Simulation summary

According to PET-MAD-S 1.6+D3(BJ) (machine-learned potential), SnTiZr2N4Cl4 (Fmm2) has a formation energy per atom of -1.60 eV atom⁻¹.
According to LDA, TaTiC2 (P4/mmm) (remark: doubtful: it includes the strain energy of another functional's geometry) has a formation energy per atom of -0.85 eV atom⁻¹.
In the lab, CdF2 (Fm-3m) shows a formation enthalpy of -700 kJ/mol (298 K, thermochemical tables). According to revPBE+D3(BJ), fluorite cadmium(II) fluoride (remark: doubtful: it includes the strain energy of another functional's geometry) has a formation energy per atom of -2.11 eV atom⁻¹.
In experiments on SiO2 (P42/mnm), the formation enthalpy is -874.4 kJ/mol (stishovite, 298 K). According to PBEsol, stishovite (silicon dioxide) (remark: doubtful: it includes the strain energy of another functional's geometry) has a formation energy per atom of -2.76 eV atom⁻¹.
At the WC level, Fe3NiAsP (Pmn21) (remark: doubtful: it includes the strain energy of another functional's geometry) shows a formation energy per atom of -0.34 eV atom⁻¹.
According to PET-MAD-S 1.6 (machine-learned potential), Sc6AlInN8 (Cm) has a formation energy per atom of -1.80 eV atom⁻¹.
As measured, ZnAl2O4 (Fd-3m) has a formation enthalpy of -2071.1 kJ/mol, or -3.0665 eV/atom (cubic, 298 K). At the AM05 level, zinc aluminate spinel shows a formation energy per atom of -2.61 eV atom⁻¹.
At the PBEsol level, Ga2AlSb3 (Imm2) shows a formation energy per atom of -0.11 eV atom⁻¹.
According to PBEsol, a two-dimensional structure of Ta3Br4Cl4 has a formation energy per atom of -1.14 eV atom⁻¹.
At the PET-OMAD-S (machine-learned potential) level, GaInCdSe4 (I-4) shows a formation energy per atom of -0.56 eV atom⁻¹.
At the PBEsol level, ordered In0.25Ga0.5Al0.25Sb0.5As0.5 (Cm) (remark: doubtful: it includes the strain energy of another functional's geometry) shows a formation energy per atom of -0.18 eV atom⁻¹.
According to PBEsol, HgZn5S3Se3 (P3m1) has a formation energy per atom of -0.63 eV atom⁻¹.
At the PBE level, Ru3Ga (P63/mmc) shows a formation energy per atom of 0.06 eV atom⁻¹.
According to PBE, AuCu3-type In3Sc (remark: doubtful: it includes the strain energy of another functional's geometry) has a formation energy per atom of -0.28 eV atom⁻¹.
According to PBE+D3(BJ), a two-dimensional structure of InBiSe3 (R3m) (1 layer thick) has a formation energy per atom of -0.38 eV atom⁻¹.
At the TPSS level, Cu3Ni2Co (P3m1) (remark: doubtful: it includes the strain energy of another functional's geometry) shows a formation energy per atom of 0.04 eV atom⁻¹.
According to PBEsol, CoZn2Cd2MgO6 (Cm) (remark: doubtful: it includes the strain energy of another functional's geometry) has a formation energy per atom of -1.36 eV atom⁻¹.
At the PET-OMat-S (machine-learned potential) level, Ni2La3B2N3 (I4/mmm) shows a formation energy per atom of -1.07 eV atom⁻¹.
According to PBE, ordered NiSi0.5Ge0.5 (Pmc21) has a formation energy per atom of -0.38 eV atom⁻¹.
According to PBE, Cr2W2PN3 (P3m1) has a formation energy per atom of -0.26 eV atom⁻¹.
At the PBEsol level, MgGePAs (R3m) shows a formation energy per atom of -0.08 eV atom⁻¹.
According to PET-OMat-S (machine-learned potential), SnSi2Ge3 (I-4m2) has a formation energy per atom of 0.07 eV atom⁻¹.
According to SevenNet-l3i5 (machine-learned potential), ordered Mg0.25Zn0.75Te (I-42m) has a formation energy per atom of -0.58 eV atom⁻¹.
According to MACE-MPA-0 (machine-learned potential), CoRuSi4 (C2/m) has a formation energy per atom of -0.42 eV atom⁻¹.
According to PBE+D3(BJ), VS2 (vanadium disulfide) (P-3m1) has a formation energy per atom of -1.00 eV atom⁻¹.
Experimentally, AlAs (F-43m) has a formation enthalpy of -27.8 kcal/mol (298 K). At the PBE level, wurtzite AlAs (P63mc) (remark: doubtful: it includes the strain energy of another functional's geometry) shows a formation energy per atom of -0.48 eV atom⁻¹.
At the PBEsol level, HfZrC2 (R-3m) shows a formation energy per atom of -0.97 eV atom⁻¹.
According to r2SCAN, a two-dimensional structure of Al3Se2S has a formation energy per atom of -0.89 eV atom⁻¹.
At the MACE-MPA-0 (machine-learned potential) level, Zr2HfCN2 (P3m1) shows a formation energy per atom of -1.53 eV atom⁻¹.
According to PBE+D3(BJ), ordered In0.5Ga0.5As0.75Sb0.25 (Amm2) has a formation energy per atom of -0.17 eV atom⁻¹.
According to optB88-vdW, a two-dimensional structure of In3Se2S (Cm) (1 layer thick) (remark: doubtful: it includes the strain energy of another functional's geometry) has a formation energy per atom of -0.49 eV atom⁻¹.
Experiment gives Bi2Te2Se (R-3m) a formation enthalpy of -101.6 kJ/mol (powder, 298 K, EMF of concentration cells). At the LDA level, Bi2Te2Se (R-3m) (remark: doubtful: it includes the strain energy of another functional's geometry) shows a formation energy per atom of -0.27 eV atom⁻¹.